First-principles data

wurtzite CdO (space group P63mc) by MACE-MPA-0 (machine-learned potential) (remark: without LO-TO splitting) => highest Γ-point phonon frequency 422 1/cm; vs experimental value: CdO (rocksalt, Fm-3m): highest zone-centre phonon 262 cm⁻¹ (infrared measurements)
rhombohedral Mg2HfTiO6 (space group R3) by r2SCAN (remark: without LO-TO splitting) => highest Γ-point phonon frequency 773 1/cm
BaMn2Sb2 (space group I4/mmm), +3% uniaxial strain along [100] by PBEsol+DMFT (remark: not the ground state) => computed energy band gap 0.00 eV; vs experimental value: unstrained BaMn2Sb2 (tetragonal ThCr2Si2-type, I4/mmm): band gap 0.41 eV (four-probe electrical resistivity)
tetragonal In2GaN3 (space group I-4m2) by PBEsol (remark: without LO-TO splitting) => highest Γ-point phonon frequency 608 1/cm
trigonal PbCdTe2 (space group P3m1) by HSE06 => computed energy band gap 1.08 eV
tetragonal LaTiRh2Zn (space group I-4m2) by SevenNet-l3i5 (machine-learned potential) => lowest zone-center optical phonon frequency (negative if imaginary) 61.28 1/cm
cubic Cs2LiIrCl6 (space group Fm-3m) by r2SCAN (remark: doubtful) => reciprocal of the direction-averaged inverse hole effective mass 2.626 mₑ
monoclinic LiC2O2 (space group C2/m) by HSE06 => computed minimum direct band gap 4.103 eV